{"formula": "KInO₂", "sg": "Pna2₁", "xc": "LDA", "volume [Å³/atom]": 16.2}
{"formula": "AgInSe2O8", "sg": "C2/m", "xc": "LAK", "remark": "doubtful: it includes the strain energy of another functional's geometry", "energy of formation [eV/atom]": -1.02}
{"formula": "lanthanum sesquioxide", "sg": "R3̄c", "xc": "PBEsol", "lowest optical phonon at the zone centre (negative if imaginary) [cm⁻¹]": 113.2, "mean lattice thermal conductivity at 300 K [W/(m K)]": 5.410, "lattice thermal conductivity across the c axis at 300 K [W/(m K)]": 5.861, "lattice thermal conductivity along the c axis at 300 K [W/(m K)]": 4.507, "mean lattice thermal conductivity at 300 K with a single isotope of each element [W/(m K)]": 5.410}
{"formula": "chalcopyrite BeGeN₂", "xc": "DSH", "computed band gap [eV]": 5.06, "experimental value": "BeGeN2 (Pmc21): band gap 4.9 eV (powder, diffuse reflectance)"}